Simulation summary

When a (001) slab of W2VSi6 (Fmmm) (film 6.8 angstroms in thickness) is calculated with RPBE, the mean density of states in a window of roughly ±0.2 eV centred on EF is 0.741 states/eV per atom.
When WNbC2 (P4/mmm) is calculated with LDA, the mean density of states in a window of roughly ±0.4 eV centred on EF is 0.406 states/eV per atom.
We ran HSE06 on an atomically thin sheet of Sb2Te3 (R-3m) (N = 2 layers) and found that its VBM depth below vacuum is 4.83 eV.
Experiment gives bulk KF (Fm-3m) a band gap of 10.8 eV. When a (001) slab of KF (Fm-3m) (film 8.1 angstroms in thickness) is calculated with HSE06@PBE, the computed E_gap is 7.08 eV.
We ran HSE06@PBE on a sheet of MgH4ZnO4 (P2/m) (1 layer) and found that its VBM depth below vacuum is 5.52 eV.
When silicon at the phosphorus position (next to 4 Nb and 2 Ta) in ordered Ta0.5Nb0.5P (Imm2) (site fraction 1/18) is calculated with PET-MAD-S 1.6 (machine-learned potential), the ΔE_sub is 1.29 eV.
We ran LDA on a (10-10) slab of Sn3STe2 (P-3m1) (film 11.2 angstroms in thickness) and found that its work function φ is 4.57 eV.
We ran PBEsol on an atomically thin sheet of Ta3Br6Cl2 and found that its mean nearest-neighbour distance is 2.542 Å, its vertical height h between the lowest and highest atoms is 3.571 Å, its lattice parameter along the a axis is 6.897 Å, its average bond length from Br to its 2 closest atoms is 2.602 Å and its average bond length from Cl to its 2 closest atoms is 2.539 Å.